With PET-MAD-S 1.6 (machine-learned potential), we obtain for K2ScBO4 [#216] a volume of 15.1 Å³ per atom.

Calculations on GeO [#129] with DFT-LDA yield a volume of 13.0 Å³ per atom.

With GGA-PBEsol, we obtain for LiPdCu [Imma] a volume of 14.6 Å³ per atom.

Calculations on tau-Zr2Co21B6 with GGA-PBE yield a volume of 10.2 Å³ per atom. As measured, Zr2Co21B6 (Fm-3m) has a volume of 10.26 Å³/atom (diffraction).

Calculations on TiPdZn2 [#225] with r2SCAN meta-GGA yield a volume of 14.4 Å³ per atom.

With GGA-PBE, we obtain for Mg2Cd3STe4 [#8] (uniaxial strain ε = -0.8% along [010]) a volume of 32.9 Å³ per atom.

Calculations on YAlO3 [#148] with AM05 yield a volume of 11.3 Å³ per atom. When YAlO3 (P63/mmc) is measured, the volume is 12.34 Å³/atom (diffraction).

Calculations on CaCO3 [#62] (+0.8% equibiaxial strain in (001)) with PET-OMat-S (machine-learned potential) yield a volume of 13.0 Å³ per atom. Experimentally, unstrained CaCO3 (Pnma) has a volume of 11.35 Å³/atom (diffraction).

Calculations on ZrTa2C3 [#164] with GGA-PBEsol yield a volume of 11.5 Å³ per atom.

Calculations on Hf2TiNb2N5 [#71] with MACE-MPA-0 (machine-learned potential) yield a volume of 11.0 Å³ per atom.

Calculations on double perovskite Ba2CoMoO6 (-1% equibiaxial strain in (001)) with SevenNet-l3i5 (machine-learned potential) yield a volume of 13.8 Å³ per atom. Experimentally, unstrained Ba2CoMoO6 (Fm-3m) has a volume of 13.22 Å³/atom (diffraction).

With SevenNet-0 (machine-learned potential), we obtain for Cd3PBi [Cmme] (at 1 GPa) (remark: doubtful: it relaxed to a cell whose proportions differ from the given one's by over 8%) a volume of 26.4 Å³ per atom.

Calculations on Mg3Al [#194] with PET-OMAD-S (machine-learned potential) yield a volume of 20.5 Å³ per atom.

With r2SCAN meta-GGA, we obtain for rock-salt HfC [Fm-3m] a volume of 12.4 Å³ per atom.

With GGA-PBE, we obtain for BaSrHf2O6 [#225] a volume of 14.7 Å³ per atom.

Calculations on LuScTa2O8 [#8] (uniaxial strain ε = -1% along [100]) with PET-MAD-S 1.6 (machine-learned potential) yield a volume of 14.1 Å³ per atom.